monoclinic Mg$_4$SnSiO$_8$ (space group No. 12); PBE; a: 10.41 Å; cell length b: 5.971 Å; length of lattice vector c: 6.033 Å; theoretical density: 4.039 g/cm3; average nearest-neighbor distance: 1.914 Å; conventional unit-cell parameter β: 125.3 deg
monoclinic LiNbO$_3$ (LN) (space group No. 14), +1.5% uniaxial strain along [010]; PBEsol; strain-induced change in total energy: 0.902 meV/atom; uniaxial normal stress (compression negative): 1.683 GPa
tetragonal Hf$_8$N$_5$ (space group No. 115); r2SCAN; V/N: 14.1 Å3/atom
W3MoS8 (space group P-6m2), +4.5% biaxial strain in the (0001) plane; PBE; calculated E$_g$^dir: 1.073 eV; vs measured: Mo0.25W0.75S2 (alloy, P63/mmc): optical gap 1.9 eV (1 layer, reflectance contrast at room temperature)